DFT results

HSE06+D3 predicts that GaAlS3 in C2/m has a theoretical band gap of 2.6 eV. HSE06 predicts that Rb2HfO3 in Pnma has a theoretical band gap of 5.0 eV. r2SCAN+rVV10 predicts that Rb3Sr2Pd6Ge6 in I4/mmm has a theoretical band gap of 0.0 eV. r2SCAN+rVV10 predicts that SrCuScTe3 in Cmcm has a theoretical band gap of 0.5 eV. r2SCAN gives Sr2LaF7 in Imm2 a theoretical band gap of 7.0 eV. HSE06 predicts that WMo2O9 in P21/m has a theoretical band gap of 3.0 eV. r2SCAN predicts that LaScSi in I4/mmm has a theoretical band gap of 0.0 eV. HSE06 predicts that GaN has a theoretical band gap of 3.2 eV. Experimentally, GaN (P63mc) has a band gap of 3.45 eV (wurtzite, 298 K). HSE06 gives KLuCdTe3 in Cmcm a theoretical band gap of 2.2 eV. HSE06 predicts that LaCuOS in P4/nmm has a theoretical band gap of 3.0 eV. In experiments on LaCuOS (P4/nmm), the band gap is 3.1 eV. HSE06+D3 gives Ga2TeS2 in I41md a theoretical band gap of 3.0 eV. PBE gives BaLa2O4 in Fd-3m a theoretical band gap of 3.5 eV. r2SCAN+rVV10 predicts that PbHfS3 in Pnma has a theoretical band gap of 1.6 eV. r2SCAN+rVV10 predicts that defect chalcopyrite HgGa2S4 has a theoretical band gap of 2.1 eV. Experiment gives it a band gap of 2.84 eV (defect chalcopyrite, 298 K). HSE06 gives CsPaO3 in R-3 a theoretical band gap of 5.5 eV. PBE predicts that YZrSb in P4/nmm has a theoretical band gap of 0.0 eV.